Calculated properties

According to DFT (LDA), Na2ZnSiS2Se2 (Fmm2) (+2.4% biaxial strain in the (010) plane) has an atomic volume of 23.9 A^3/atom.
At the DFT-HSE06 level, Ag₄SnSb (P4mm) shows an atomic volume of 20.9 A^3/atom.
At the PET-OMAD-S (machine-learned potential) level, Ga₄PSb₃ (R3m) shows an atomic volume of 26.3 A^3/atom.
According to MACE-MPA-0 (machine-learned potential), Cu3N (Pm-3m) (+3% uniaxial strain along [111]) has an atomic volume of 14.0 A^3/atom. As measured, unstrained Cu3N (Pm-3m) has a volume of 13.87 Å³/atom (diffraction).
According to DFT-PBEsol, SrAg4In (F-43m) has an atomic volume of 20.7 A^3/atom.
According to DFT-PBEsol, Ti₂VSi₆ (C222) has an atomic volume of 13.3 A^3/atom.
According to DFT-r2SCAN, Mg6La4CdAg (Fmm2) has an atomic volume of 27.5 A^3/atom.
At the vdW-DF-cx level, SrMg2F6 (P-31m) shows an atomic volume of 13.9 A^3/atom.
According to DFT (LDA), LiGeP (R3m) has an atomic volume of 18.1 A^3/atom.
According to PET-OMat-S+D3(BJ) (machine-learned potential), Li₂BaSe₂ (P3̄m1) has an atomic volume of 24.6 A^3/atom.
According to SCAN+rVV10, Si₂Ge₃C (Imm2) has an atomic volume of 17.7 A^3/atom.
According to DFT-PBEsol, BeCdSe2 (C2) has an atomic volume of 22.0 A^3/atom.